Calculated properties

According to DFT-PBEsol, orthorhombic NiRuCo2 in Cmmm has a computed energy band gap of 0.00 eV.
According to HSE06@PBE, triclinic MgCa2H4P2O10 in P-1 has a computed lowest direct bandgap of 7.636 eV.
According to hybrid DFT (HSE06), CaMgSi in Pnma (+1.6% uniaxial strain along [001]) (remark: doubtful: the step to a band edge, which was taken from another method's bands, may not hold here) has a computed energy band gap of 0.30 eV. When unstrained CaMgSi (Pnma) is measured, the band gap is 0.26 eV (photoemission).
At the DFT (r2SCAN) level, trigonal PtRu2 in P-3m1 shows a DOS near E_F (about ±0.2 eV) of 1.060 states/eV per atom.
At the PW91 level, TiSi2O6 in C222 (+2% biaxial strain in the (001) plane) shows an atomic volume of 16.2 Å³/atom.
At the DFT-PBEsol level, orthorhombic GaIn3Te3Se in Immm (+0.8% axial strain in the [100] direction) shows a DOS near E_F (about ±0.2 eV) of 0.401 states/eV per atom and a longitudinal stress in uniaxial tension (+) or compression (−) of 0.764 GPa.
According to AM05, orthorhombic AgCoGe2 in Pmn21 has a DOS near E_F (about ±0.2 eV) of 0.408 states/eV per atom.
At the DFT-PBEsol level, monoclinic Al3InNAs3 in Cm (+3% equibiaxial strain in (001)) shows a strain energy of 11.54 meV/atom and a half-trace of the in-plane stress tensor (compression negative) of 2.971 GPa.
According to DFT (LDA), CsKCrF6 in F-43m (on the lattice of CsKMoF6) has a magnetization M of 0.22 Bohr magnetons per atom.
According to DFT-PBEsol, tetragonal ReMnCa3Se7 in I4mm has a DOS near E_F (about ±0.4 eV) of 0.516 states/eV per atom, a DOS spin polarization near E_F of -2.53 % and a largest local magnetic moment (spin contribution) of 3.497 μ_B.
According to SCAN, rhombohedral Tl4C3 in R-3m has a DOS near E_F (about ±0.2 eV) of 0.161 states/eV per atom.
According to MACE-MPA-0 (machine-learned potential), KAlHf2O6 in Amm2 has an atomic volume of 18.4 Å³/atom.
According to DFT-PBEsol, tetragonal Ca2SrF6 in I4/mmm (+2% equibiaxial strain in (001)) has a CBM effective mass of 0.54 m₀.
At the DFT (LDA) level, In3GaSb4 in P-43m shows a VRH shear modulus G of 23.35 GPa, a VRH-averaged elastic modulus E of 60.34 GPa, an elastic stiffness constant C11 of 69.99 GPa, an elastic stiffness constant C12 of 37.46 GPa, an elastic stiffness constant C44 of 29.77 GPa and a Hill-averaged Poisson ratio of 0.292.
At the HSE03 level, hexagonal ScGaLu2O6 in P-6m2 shows a computed lowest direct bandgap of 4.538 eV.
At the DFT-PBEsol level, tetragonal Al8Ru4Y in I4/mmm (lattice fixed to that of YFe4Al8) shows a DOS near E_F (about ±0.4 eV) of 0.661 states/eV per atom.
According to GLLB-SC, a two-dimensional crystal of ZrHfSe4 (uniaxially strained in-plane by +2.4%, normal to a shortest lattice vector, remaining dimensions unchanged) (remark: doubtful) has a CBM effective mass of 0.37 m₀.
According to revPBE, Cd5HgS3Se3 in P3m1 has an E_form of -0.62 eV atom⁻¹.
According to EAM (force field), hexagonal Cu3Co in P-6m2 has a bulk elastic modulus of 139 GPa.
According to DFT-PBEsol, MnFeP in P4/nmm has an atomic volume of 11.2 Å³/atom.
At the GFN1-xTB (tight binding) level, Ge3Si in P-3m1 (+1% biaxial strain in the (11-20) plane) shows a min. optical phonon freq. at Γ (imag. as negative) of 44.05 1/cm.
At the AM05 level, monoclinic InTe in C2/m (remark: doubtful: the gap is so narrow that the bands may be crossed or inverted) shows a computed lowest direct bandgap of 0.192 eV. Measurements on InTe (tetragonal TlSe-type, I4/mcm) find a band gap of 0.4 eV (77 K, scanning tunnelling spectroscopy).
According to PET-MAD-S 1.6+D3(BJ) (machine-learned potential), cubic SnCs2I6 in Fm-3m has an atomic volume of 43.0 Å³/atom. Measurements on it find a volume of 43.67 Å³/atom (293 K, diffraction).
According to DFT-PBEsol, TiSiO4 in P-4m2 (at 5 GPa) has an atomic volume of 9.0 Å³/atom.
At the DFT-PBE level, orthorhombic GaAgSeS in I212121 (lattice fixed to that of AgInSeS) shows an average nearest-neighbor distance ⟨d_NN⟩ of 2.517 Å and a ⟨d_NN⟩ (Ga site, 4-fold coordination) of 2.477 Å.
At the AM05 level, nickeline (NiAs) shows a DOS near E_F (about ±0.2 eV) of 0.588 states/eV per atom and a mean carrier speed at the Fermi energy of 5.265 10⁵ m/s.
According to DFT-PBEsol, tetragonal CuMg4O5 in I4/mmm (+1% equibiaxial strain in (001)) has a DOS near E_F (about ±0.2 eV) of 0.312 states/eV per atom, a strain energy of 1.549 meV/atom and a half-trace of the in-plane stress tensor (compression negative) of 2.879 GPa.
According to DFT-PBE, cubic CuAgAu2 in Fm-3m has a computed energy band gap of 0.00 eV.
According to DFT-PBEsol, rhombohedral Cu7Mo6 in R-3m (+2% equibiaxial strain in (0001)) has a cell parameter a of 4.869 Å, a lattice constant c of 25.35 Å, a mass per unit volume of 9.765 g/cm³, an average nearest-neighbor distance ⟨d_NN⟩ of 2.464 Å, a shortest Mo nearest-neighbour distance of 2.355 Å and a longest Mo bond length in the first coordination shell of 3.054 Å.
At the DFT-PBE level, La2WMoN6 in Pmm2 (+2.4% uniaxial strain along [010], other dimensions held) shows a strain energy of 6.223 meV/atom and a longitudinal stress in uniaxial tension (+) or compression (−) of 6.110 GPa.
According to rev-vdW-DF2, orthorhombic W3NbSe8 in Pmm2 (remark: doubtful) has a DOS near E_F (about ±0.4 eV) of 0.262 states/eV per atom.
At the DFT-PBE level, trigonal Ge5Si3 in P3m1 (under 2 GPa pressure) shows an atomic volume of 21.9 Å³/atom.